Computed values

r2SCAN gives WFePt₂ in No. 123 a density of states within about 0.4 eV of the Fermi level of 0.535 states/eV per atom, a spin polarisation near the Fermi level of -24.38 %, a shear modulus (Hill average) of 130.3 GPa, a Young's modulus (Hill average) of 333.7 GPa, an elastic constant C11 of 534.6 GPa and an elastic constant C12 of 66.53 GPa.
PET-OMat-S (machine-learned potential) predicts that wurtzite-derived zinc antimony nitride in No. 36 has a formation energy of 0.1 eV/atom.
HSE06 gives VCrN in No. 162 ((2+2) SL) a density of states within about 0.4 eV of the Fermi level of 0.596 states/eV per atom.
PBEsol+DMFT predicts that FeRuAlP in Pmm2 (1 + 1 superlattice) has a largest lasting moment of a d shell in the paramagnet of 0.745 μB, a largest instantaneous moment of a d shell of 1.828 μB and a mass enhancement of the quasiparticles of 1.638.
r2SCAN predicts that VIr2 in C2/m has a density of 17.44 g/cm³, a mean distance to the nearest neighbour of 2.611 Å, a lattice constant a of 9.819 Å, a lattice constant b of 2.715 Å, a lattice constant c of 6.445 Å and a β of the conventional cell of 105.2 °.
r2SCAN predicts that Fe₂In in No. 164 has a volume of 15 Å³/atom.
PET-OMAD-S (machine-learned potential) gives Ta₂V in No. 123 a volume of 16 Å³/atom.
PBEsol predicts that Re₂AlGaSi₂ in No. 11 ((2+2) SL) (remark: doubtful: the gap is so narrow that the bands may be inverted) has an electron effective mass of 0.52 m_e.
PET-OMat-S (machine-learned potential) gives Rh₂PtTi₄ in No. 166 an elastic constant C44 of 12.84 GPa, a highest zone-centre vibration of the computed cell of 247.5 cm⁻¹, a Poisson's ratio (Hill average) of 0.417, a longitudinal speed of sound in a polycrystal of 4.777 km/s, a transverse speed of sound in a polycrystal of 1.798 km/s and an elastic Debye temperature of 238.9 K.
PBEsol predicts that Hf₂Ti₂Fe₃Ir in No. 99 ((2+2) SL) has a formation energy of -0.5 eV/atom.
PBEsol gives TaNbV4 in F-43m a calculated band gap of 0.0 eV.
LDA predicts that Na₂TiCrSe₄ in No. 10 (remark: doubtful: it includes the strain energy of another functional's geometry) has a formation energy of -0.9 eV/atom.
r2SCAN+D3(BJ) gives a free-standing 2D crystal of Po₂Bi₂S (parallel bilayer, Po-on-S stacking) an electron affinity of 4.3 eV.
r2SCAN+SOC predicts that Pt₂Al₃ in No. 164 (remark: doubtful: it includes the strain energy of another functional's geometry) has a formation energy of -1.1 eV/atom. In experiments on it, the formation enthalpy is -475 kJ/mol (quoted from the de Boer and Pretorius compilations).
HSE06 predicts that Ba₂ZrTiO₆ in No. 99 ((1+1) SL) (remark: doubtful: two programs disagree under PBEsol) has a calculated band gap of 4.0 eV. As measured, Ba2ZrTiO6 (alloy, Pm-3m) has a band gap of 3.3 eV (diffuse reflectance).
EV93 predicts that Ag₄Pb₂Se₃S₃ in No. 8 ((1+1) SL) has a density of states within about 0.4 eV of the Fermi level of 0.418 states/eV per atom.
HLE17 predicts that Ti₆CN₂ in No. 162 (remark: doubtful) has a magnetic moment of 0.3 μB/atom.
r2SCAN+D3(BJ)-ATM gives AuIn2Sn2Sb in P2/c (2 + 2 superlattice) a formation energy of 0.0 eV/atom.
PBEsol gives Hf2Zr4Pt3Rh3 in Pmmm (1 + 1 superlattice) a volume of 18 Å³/atom.
RPA@r2SCAN predicts that Sc2SbS in R-3m has a formation energy of -1.5 eV/atom.
HSE06+D3(BJ) gives TaSeS in No. 160 ((1+1) SL) a density of states within about 0.4 eV of the Fermi level of 0.398 states/eV per atom.
HSE06 predicts that HoCsSe₂ in No. 166 has a largest spin moment on one atom of 4.006 μB.
r2SCAN gives CsLaCdS₃ in No. 63 a lattice constant a of 4.330 Å, a lattice constant b of 15.48 Å, a lattice constant c of 11.27 Å, a density of 4.226 g/cm³, a mean distance to the nearest neighbour of 2.767 Å and a mean distance from La to its 6 nearest neighbours of 2.920 Å.
LDA gives β-mercuric sulfide a shear modulus (Hill average) of 15.95 GPa, a Young's modulus (Hill average) of 44.31 GPa, an elastic constant C11 of 77.81 GPa, an elastic constant C12 of 61.26 GPa, an elastic constant C44 of 24.69 GPa and a Poisson's ratio (Hill average) of 0.389. Experimentally, it has a C11 of 81.3 GPa (β, 300 K), a C12 of 62.2 GPa (cubic) and a C44 of 26.4 GPa (cubic).